Compound; Symmetry; Method; Result; expt.
tetragonal NiSi₃P₄; I-42m; GW (G0W0 from r2SCAN); calculated min. direct gap 0.88 eV; -
kesterite-type CZGeS; -; GW (G0W0 from r2SCAN); "calculated min. direct gap 1.86 eV; calculated band-gap energy (incl. SOC) 1.85 eV; calculated direct gap Eg,dir with spin-orbit coupling included 1.85 eV"; band gap 2.25 eV (single crystal, spectroscopic ellipsometry at room temperature), band gap 2.11 eV (10 K, optical transmission)
layered perovskite Ti₃Ag₂La₂O₁₀; -; GW (G0W0 from r2SCAN); "calculated min. direct gap 3.93 eV; calculated band-gap energy (incl. SOC) 3.69 eV; calculated direct gap Eg,dir with spin-orbit coupling included 3.84 eV"; -
triclinic PaSe₄Br₆; P-1; hybrid DFT (HSE06); "calculated min. direct gap 1.22 eV; calculated band-gap energy (incl. SOC) 1.06 eV"; -
delafossite copper indium oxide; -; GW (G0W0 from r2SCAN); "calculated min. direct gap 2.56 eV; calculated band-gap energy (incl. SOC) 1.77 eV; calculated direct gap Eg,dir with spin-orbit coupling included 2.52 eV"; -
BaCuScS3; Cmcm; GW (G0W0 from r2SCAN); "calculated min. direct gap 2.25 eV; calculated band-gap energy (incl. SOC) 2.08 eV; calculated direct gap Eg,dir with spin-orbit coupling included 2.25 eV"; band gap 2.06 eV (powder, diffuse reflection spectroscopy)
monoclinic InAgTeS; Cc; GW (G0W0 from r2SCAN); "calculated min. direct gap 1.32 eV; calculated band-gap energy (incl. SOC) 1.27 eV; calculated direct gap Eg,dir with spin-orbit coupling included 1.27 eV"; -
trigonal Pu₂CN₄; P-3m1; hybrid DFT (HSE06); calculated min. direct gap 1.67 eV; -